Computed values

mercury(II) selenide in No. 154, substitutional P on the Se site (PSe), on 1 of 12 sublattice sites
functional: PBE
substitution energy E_sub: 1.56 eV

tantalum niobium carbide (TaNbC2) in No. 166, (11-20) face, film thickness 9.5 Å
functional: PBE
DOS within ~0.2 eV of E_F: 0.387 states/eV per atom

magnesium cadmium zinc sulfide (MgCd3Zn2S6) in No. 156, substitutional In on the Zn site (InZn) (site 2 of 2), on 1 of 6 sublattice sites
functional: PBEsol0
remark: doubtful
total magnetic moment per cell: 0.500 μB
maximum atom-resolved spin moment: 0.166 μB

delta′-dititanium nitride(100) surface, film thickness 8.2 Å
functional: r2SCAN
γ_surf: 2.01 J/m^2

lead diiodide in No. 186, 2D sheet, 1L nanosheet
functional: PBEsol+D3(BJ)
calculated minimum direct band gap: 2.822 eV
measured: bulk PbI2 (4-layer polytype, P63mc): band gap = 2.54 eV (1.5 K)

Ga4 S1 Se2 Te1 in No. 156
functional: MACE-MPA-0+D3(BJ) (machine-learned potential)
ΔE_f: -0.53 eV/atom

Cd1 Hg1 S1 Se1(11-20) surface in No. 160, film thickness 8.5 Å
functional: PBEsol
EA: 4.63 eV

titanium orthosilicate in No. 109
functional: MACE-MPA-0+D3(BJ) (machine-learned potential)
cell volume per atom: 9.2 A^3/atom